cupric oxide in No. 131 was studied in PBE, where its volume equals 11.2 Å³ per atom. Measurements on CuO (C2/c) find a volume of 10.13 Å³/atom (diffraction). Within PET-MAD-S 1.6+D3(BJ) (machine-learned potential), Sb2Se2Te in No. 160 is found to have a volume of 28.9 Å³ per atom. When it is measured, the volume is 28.79 Å³/atom (diffraction). Ga4SeS2Te3 in No. 8 was studied in PBE+D3(BJ), where its volume equals 23.5 Å³ per atom. Within MACE-MPA-0 (machine-learned potential), ilmenite lithium niobate is found to have a volume of 11.7 Å³ per atom. In experiments on it, the volume is 11.26 Å³/atom (diffraction).